DFT-LDA gives cubic AlAgGe in F4̄3m, #216 a volume of 18.5 Å³/atom. LDA (VWN) gives Co2N in Pnnm (+2.4% biaxial strain in the (001) plane, other dimensions held) a density of states within about 0.2 eV of the Fermi level of 0.928 states/eV per atom. PET-OMat-S (machine-learned potential) predicts that tetragonal SnBe₂SiAs₄ in I4̄, #82 has a lowest optical phonon at the zone centre (negative if imaginary) of 93.48 cm⁻¹. DFT (PBEsol) predicts that CuAu-I ordered In₀.₅Ga₀.₅As in P4̄m2, #115 has an energy relative to the P3m1 structure of -18.49 meV/atom. HISS predicts that GaSb3Se4Te2 in R3m (+1.6% biaxial strain in the (0001) plane) has a calculated smallest direct gap of 0.717 eV. hybrid DFT (HSE06) gives In2GaAs2Sb in P3m1 (+1.6% uniaxial strain along [0001]) a calculated band gap of 0.00 eV. DFT (PBEsol) gives trigonal WTiSSe₃ in P3m1, #156 (remark: doubtful: it includes the strain energy of another functional's geometry) a formation energy of -0.78 eV/atom. HSE06+D3 predicts that 1T-hafnium(IV) selenide in P3̄m1, #164 (uniaxial [11̄00] strain of +1.6%) has a lowest optical phonon at the zone centre (negative if imaginary) of 103.8 cm⁻¹. DFT (PBEsol) predicts that cubic ordered Rb₀.₂₅Li₁.₇₅O in P4̄3m, #215 (remark: doubtful: the cell and its end members may not have kept one structure) has an energy of mixing from Li2O and Rb2O in the Fm-3m structure of 289.4 meV/atom. r²SCAN+D3(BJ) gives BaSr5O6 in P-62m a mean electronic relative permittivity of 3.746, a long-wavelength refractive index (mean over directions) of 1.935 and a birefringence (extraordinary less ordinary index) of 0.035. evGW@r²SCAN gives fluorite cadmium(II) fluoride (-2.25% strain along [111], no Poisson relaxation) a calculated smallest direct gap of 7.716 eV. Measurements on unstrained CdF2 (Fm-3m) find a smallest direct gap of 8.4 eV. r²SCAN+SOC gives tetragonal Rh₂VTa in P4/mmm, #123 a calculated band gap of 0.00 eV.